Q: What does HSE give for La1 Li2 Na1 P2 in P-3m1?
A: The calculated electronic band gap is 1.20 eV.

Q: What does HSE give for Nb1 Pt2 in Fmmm?
A: The electronic DOS in a window of about ±0.4 eV centered on the Fermi energy is 0.335 states/eV per atom.

Q: What does MN12-SX give for neutral Mg_Ni in Mg5 Ni1 in P-62m (36 atoms/cell)?
A: The electronic DOS in a window of about ±0.4 eV centered on the Fermi energy is 0.321 states/eV per atom.

Q: What does HSE give for a neutral Bi vacancy (next to 2 Se and 4 Te) in a sheet of Bi4Sb2SeTe8 (30-atom cell)?
A: The calculated HOMO-LUMO gap is 0.000 eV.

Q: What does HSE06@PBE give for the (100) surface of Se5 Te1 in C2 (5.3 Å thick film)?
A: The IP is 6.10 eV.

Q: What does HSE give for the (11-20) surface of Bi2 Pt1 Se1 in R-3m (7.9 Å thick film)?
A: The calculated electronic band gap is 0.00 eV.

Q: What does HSE give for Li_Sn (6-fold site) in O4 Sn3 in P21/c (1 of 12 replaced)?
A: The calculated widest band gap in the vicinity of the Fermi level is 1.333 eV and the calculated HOMO-LUMO gap is 0.000 eV.
When O4 Sn3 (P21/c) is measured, the band gap is 2.61 eV (nanostructure, diffuse reflectance).

Q: What does GGA-PBEsol give for ScPd2In7 in I4/mmm?
A: The electronic DOS in a window of about ±0.4 eV centered on the Fermi energy is 0.348 states/eV per atom.